Computed values

formula; symmetry; theory; result; expt.
Al3AuNi2; P4/mmm; r²SCAN; "Ni 3d PDOS at EF (states/eV/Ni atom) 0.36; Au 5d PDOS at EF (states/eV/Au atom) 0.066; Al 3p PDOS at EF (states/eV/Al atom) 0.22"; -
Cl18K2Nb6Sr; R-3; r2SCAN shifted to the HSE06 gap; "n(E ⊥ c) at 589 nm 1.95; refractive index along the c axis at 589 nm 2.06"; -
BaO8TeV2; P2_1/c; r²SCAN; "electron effective mass mn* (density of states) 20 m_0; 300 K effective density of conduction-band states NC 2.2e+21 cm⁻³; ΔE to next CB 0.00 eV; effective mass (holes) 1.5 m_0; mdh* 1.4 m_0; effective density of states in the valence band at room temperature 4.4e+19 cm⁻³"; -
CrV; Imma; r2SCAN + spin-orbit coupling; "orbital moment per V atom (M ∥ a) -0.012 μB; orbital moment per Cr atom (M ∥ a) -0.010 μB; orbital contribution to the V magnetic moment with spins oriented along the c axis -0.012 μB; orbital contribution to the Cr magnetic moment with spins oriented along the c axis -0.009 μB"; -
Ba2SeCl2; P-3m1; r2SCAN+rVV10; "in-plane electron effective mass m*ab 0.68 m_0; electron mass parallel to the c-axis 0.61 m_0"; -
PdSr3Zn2; Pnma; r²SCAN; ΔHf -0.37 eV per atom; -
Cu2F6Sr; C2/m; r2SCAN+U; mean atomic volume 14.2 A^3/atom; -
C5H8N10; P21; r2SCAN+rVV10; "ΔE_hull 290 meV atom⁻¹; atomization energy per atom 4.49 eV per atom; ρ_calc 1.53 g/cc"; -
C8H10Li4O13; C222_1; r2SCAN+rVV10; "second-order elastic constant C11 83.6 GPa; second-order elastic constant C12 37.5 GPa; second-order elastic constant C13 21.5 GPa; second-order elastic constant C22 67.1 GPa; second-order elastic constant C23 19.6 GPa; second-order elastic constant C33 34.2 GPa"; -
Au3Ca2In4; Pnma; r²SCAN; mean atomic volume 23.4 A^3/atom; volume = 22.93 Å³/atom (diffraction)
Ge4Na3Pt4; I-43m; r²SCAN; DOS at the Fermi level 0.26 per eV per atom; -
As2FeK3O6; P-3m1; r2SCAN+U; θCW -16 K; -
HI2Np; Cm; r2SCAN+rVV10; DOS-weighted average of E − E_VBM over occupied I 5p states -2.79 eV; -
Cs5F2O4Sb; Amm2; HSE; "calculated Eg (direct) 4.68 eV; calculated band gap in the presence of spin-orbit coupling 4.67 eV; calculated minimum direct band gap with spin-orbit coupling 4.67 eV"; -
CaIrCu; Imma; r²SCAN; "distance between nearest copper atoms 2.60 Å; nearest-neighbour bond length d(Ir–Cu) 2.63 Å; nearest-neighbour bond length d(Ca–Ir) 3.06 Å"; -
BCo3YZn; P6/mmm; r²SCAN; "unscreened plasma frequency 3.65 eV; Fermi velocity vF (rms) 3.27 ×10⁵ m/s; ρ0λ product 14.7 ×10⁻¹⁶ Ω m²; minimum plasma energy ħω_p 3.38 eV; largest principal plasma frequency 4.14 eV; resistivity–mean free path product along the best axis 14.1 ×10⁻¹⁶ Ω m²"; -